{"formula": "monoclinic lutetium oxide hydroxide", "sg": "P2_1/m", "xc": "hybrid DFT (HSE06)", "electronic permittivity": 3.37, "lowest optical vibration at Γ [cm⁻¹]": 122, "highest vibration at Γ, with the longitudinal shift [cm⁻¹]": 3886}
{"formula": "cubic HfN4Ta3", "sg": "Pm-3m", "xc": "DFT (r2SCAN)", "width of the hyperbolic range of photon energy [eV]": 0.00, "chroma C*": 5, "lightness L*": 96, "redness a*": -1, "yellowness b*": 5, "least plasma energy over polarisations [eV]": 9.99}
{"formula": "Ba3Ga4", "sg": "Immm", "xc": "r2SCAN+rVV10", "bulk modulus [GPa]": 30}
{"formula": "SrMgPd", "sg": "P21/c", "xc": "DFT (r2SCAN)", "volume [Å³ per atom]": 25.6}
{"formula": "MgAl2O4", "sg": "P21/m", "case": "(101) surface", "xc": "DFT (r2SCAN)", "ionization energy [eV]": 5.91}
{"formula": "hexagonal GaO3Y", "sg": "P6_3cm", "case": "gap: HSE06, wavelength: 589, thickness: 500", "xc": "r2SCAN with independent particles and HSE06's gap, at long wavelengths", "long-wave refractive index by independent particles": 1.91, "long-wave birefringence by independent particles": 0.007}
{"formula": "monoclinic BEL", "sg": "C2/c", "xc": "HSEsol", "calculated least direct gap [eV]": 5.74, "density [g/cm³]": 6.25, "energy above competing phases [meV/atom]": 6, "experimental value": "density = 6.061 g/cm³ (monoclinic, single crystal)"}
{"formula": "trigonal barium zinc oxide", "sg": "P3_121", "xc": "strained cells' levels (r2SCAN, without spin-orbit coupling)", "holes' deformation potential [eV]": 0.8}
{"formula": "triclinic MoO6Zr2", "sg": "P-1", "xc": "r2SCAN+U", "volume [Å³ per atom]": 11.4}
{"formula": "monoclinic GeSc5Te5", "sg": "C2/m", "xc": "r2SCAN+rVV10", "width of the clear window above the lowest plasmon [eV]": 0.04, "width of the hyperbolic range of photon energy [eV]": 0.00, "chroma C*": 1, "lightness L*": 69, "redness a*": -1, "yellowness b*": -1}
{"formula": "rhombohedral BrCa2P(0001)", "sg": "R-3m", "xc": "r2SCAN+rVV10", "remark": "may be polar", "surface energy [J/m²]": 1.01}
{"formula": "monoclinic strontium pyroniobate", "sg": "C2/m", "xc": "hybrid DFT (HSE06)", "calculated least direct gap [eV]": 5.78, "experimental value": "Sr2Nb2O7 (layered perovskite, Cmc21): band gap = 4.0 eV"}
{"formula": "elpasolite Cs2F6NaSc", "sg": "Fm-3m", "xc": "HSE06 with independent particles", "Abbe number on HSE06's bands": 86.0, "electronic permittivity by independent particles on HSE06's bands": 2.27, "absorption coefficient at 193 nm on HSE06's bands [per μm]": 0}
{"formula": "monoclinic HfLi2S3(001)", "sg": "C2/m", "xc": "DFT (r2SCAN)", "surface energy [J/m²]": 0.45}
{"formula": "monoclinic bismuth(III) selenite", "sg": "P2_1/c", "xc": "r2SCAN+rVV10", "density [g/cm³]": 6.32, "energy above competing phases [meV/atom]": -50, "cohesive energy [eV/atom]": 3.88}
{"formula": "BaBe2Si2O7", "sg": "Pmn21", "xc": "DFT (r2SCAN)", "formation energy [eV per atom]": -3.16}
{"formula": "cubic MoF6", "sg": "Im-3m", "xc": "r2SCAN+D4", "magnetic moment [μB per atom]": 0.00}
{"formula": "Ba2ZnAs2", "sg": "Ibam", "xc": "hybrid DFT (HSE06)", "lattice thermal conductivity in its best direction at 300 K by the Boltzmann equation in HSE06 [W/(m K)]": 1.61}
{"formula": "orthorhombic Ba3CeSe7", "sg": "Imm2", "xc": "r2SCAN+rVV10", "lattice thermal conductivity in its best direction at 300 K by the Boltzmann equation in r2SCAN [W/(m K)]": 1.65}
{"formula": "Ca2Pt3Sn5", "sg": "Cmc21", "xc": "anisotropic Eliashberg theory in r2SCAN", "superconducting temperature by anisotropic Eliashberg theory in r2SCAN [K]": 0.0}
{"formula": "orthorhombic disodium metasilicate", "sg": "Cmc2_1", "xc": "HSEsol", "volume [Å³ per atom]": 12.6, "experimental value": "volume = 12.58 Å³/atom (diffraction)"}
{"formula": "tetragonal BeHgS2", "sg": "I-42d", "xc": "hybrid DFT (HSE06)", "calculated least direct gap [eV]": 2.49}
{"formula": "orthorhombic Ir5Ti6V", "sg": "Cmmm", "xc": "DFT (r2SCAN)", "density [g/cm³]": 12.20, "energy above competing phases [meV/atom]": 13, "cohesive energy [eV/atom]": 6.56, "states at Fermi level [per eV per atom]": 0.45}
{"formula": "monoclinic bismuth nickel oxide", "sg": "P2_1/c", "xc": "Meep, on r2SCAN", "wire-grid extinction ratio at 365 nm [dB]": 7.5, "wire-grid transmittance at 365 nm [%]": 79}
{"formula": "Y2ZnO4", "sg": "Fd-3m", "case": "(100) surface", "xc": "DFT (r2SCAN)", "surface energy [J/m²]": 0.87}
{"formula": "MnPtF6", "sg": "R-3", "xc": "DFT (r2SCAN)", "magnetic moment [μB per atom]": 0.00}
{"formula": "rhombohedral Ca3MnNiO6(11-20)", "sg": "R-3c", "xc": "DFT (r2SCAN)", "surface energy [J/m²]": 1.22}
{"formula": "monoclinic LiMnO4Ti(001)", "sg": "C2/c", "xc": "DFT (r2SCAN)", "ionization energy [eV]": 5.09}
{"formula": "Ba3IrAu", "sg": "R3", "xc": "optB86b-vdW", "density [g/cm³]": 8.00, "states at Fermi level [per eV per atom]": 0.53}
{"formula": "Th2S3-type dititanium trioxide", "xc": "HSE06, on the structure from r2SCAN, of the electrons alone, at long wavelengths", "birefringence in HSE06": 1.495, "refractive index in HSE06": 3.653}
{"formula": "tetragonal BiSc2Tm", "sg": "P4/mmm", "xc": "DFT (r2SCAN)", "volume [Å³ per atom]": 25.3}
{"formula": "monoclinic Cu2S2Se2SiZn", "sg": "C2", "xc": "r2SCAN+rVV10", "static dielectric constant": 9.6}